CoCu2La2NiSi4 (P4mm, #99), +3% biaxial strain in the (110) plane
functional: r2SCAN meta-GGA
volume: 17 Å³/atom

Co4Ir3Ti (I4/mmm, #139), at 9 GPa
functional: GAM
remark: doubtful
volume: 13 Å³/atom

LiNbRuSi (F-43m, #216)
functional: DFT-LDA
volume: 13 Å³/atom

C5H4N2O2 (P21/m, #11)
functional: HSE06+D3
volume: 10 Å³/atom
experiment: volume = 10.17 Å³/atom (293 K, diffraction)

AgBaZn6 (P4/mmm, #123)
functional: PET-OMAD-S (machine-learned potential)
volume: 20 Å³/atom

CuInSe2 (copper indium selenide) (R-3m, #166), -1.5% biaxial strain in the (0001) plane
functional: r2SCAN meta-GGA
volume: 20 Å³/atom
experiment: unstrained CuInSe2 (I-42d): volume = 24.26 Å³/atom (diffraction)

AlKTe2 (P42/m, #84)
functional: MACE-MPA-0+D3(BJ) (machine-learned potential)
volume: 45 Å³/atom

Ac2HfN2S2 (I4/mmm), +3% uniaxial strain along [001]
functional: GGA-PBEsol
volume: 20 Å³/atom